Q: What does PBEsol give for the niobium boride Nb2B in P-3m1, trigonal (at the lattice parameters of Nb2C)?
A: The mean distance to the closest neighbouring atom is 2.221 Å and the ⟨d⟩ from the B site to its 6 NNs is 2.221 Å.

As measured, unstrained BaTiO3 (Amm2) has a volume of 12.85 Å³/atom (diffraction).
Task: estimate the PET-MAD-S 1.6+D3(BJ) (machine-learned potential) result for the barium titanium oxide BaTiO3 in Amm2, orthorhombic (biaxial ε∥ = -2.4%, (001) plane).
Answer: V/N 12.4 Å³ per atom